Ag2CuSn (#31), biaxially strained by -1.6% in the (100) plane; DFT-PBEsol; lattice constant a: 4.688 Å; lattice constant b: 4.897 Å; lattice constant c: 5.764 Å; density: 9.989 g/cm³; mean distance to the nearest neighbour: 2.783 Å; shortest distance from Cu to its first shell of neighbours: 2.811 Å
1T-HfS2, biaxially strained by +0.8% in the (0001) plane; GW (G₀W₀@LDA); theoretical smallest direct gap: 2.872 eV
La2Ni7 (R-3m), -2% biaxial strain in the (0001) plane; DFT-PBEsol; theoretical band gap: 0.0 eV
BiSb (#11); DFT-PBE; formation energy: 0.0 eV per atom
ordered Mg0.5Zn0.5O (#156), biaxially strained by +1.2% in the (0001) plane; DFT-PBE; lattice constant a: 3.339 Å; lattice constant c: 5.141 Å; density: 4.070 g/cm³; mean distance to the nearest neighbour: 2.005 Å; shortest distance from Mg to its first shell of neighbours: 1.997 Å; longest distance from Mg to its first shell of neighbours: 2.010 Å
ordered GeS0.25Te0.75 (#6), (001) biaxial strain, ε_∥ = +2.25%, ε_⊥ = 0; rev-vdW-DF2; mean distance to the nearest neighbour: 2.727 Å; shortest distance from Ge to its first shell of neighbours: 2.496 Å; longest distance from Ge to its first shell of neighbours: 3.289 Å
MgCdGeSiO6 (#146), biaxially strained by -1.5% in the (0001) plane; DFT-r2SCAN; strain normal to the (0001) plane: 1.027 %
WSe2 (#136); WC; volume: 21 Å³ per atom [lab value: WSe2 (P63/mmc): volume 20.15 Å³/atom (diffraction)]
Al (#225), under 6 GPa; DFT (LDA); volume: 15 Å³ per atom [lab value: Al (Fm-3m) at ambient pressure: volume 16.41 Å³/atom (diffraction)]
BaSrZr2O6 (Pmm2); rigid-ion Morse (force field) (remark: doubtful); lowest optical phonon at the zone centre (negative if imaginary): 75.73 cm⁻¹
ScZnAlO4 (R3m), -0.75% biaxial strain in the (0001) plane; PET-OMat-S (machine-learned potential); energy relative to the unstrained cell: 1.154 meV/atom; mean in-plane stress, positive in tension: -2.236 GPa
ScIn2AlN4 (#99), uniaxially strained by +0.8% along [110]; DFT-PBE; volume: 12 Å³ per atom
Li2VNbO6 (#146); revTPSS; theoretical smallest direct gap: 2.762 eV
AgAuCrO3 (#15); PBE+U; volume: 13 Å³ per atom
Ni3Sn2Sb2 (#12), uniaxially strained by +3% along [001]; MACE-MPA-0 (machine-learned potential); energy relative to the unstrained cell: 4.021 meV/atom; uniaxial stress, positive in tension: 2.225 GPa
ordered InP0.5As0.5 (#6); DFT-PBEsol; density: 5.207 g/cm³; mean distance to the nearest neighbour: 2.574 Å; lattice constant a: 7.324 Å; lattice constant b: 4.229 Å; lattice constant c: 10.36 Å; β of the conventional cell: 90.02 °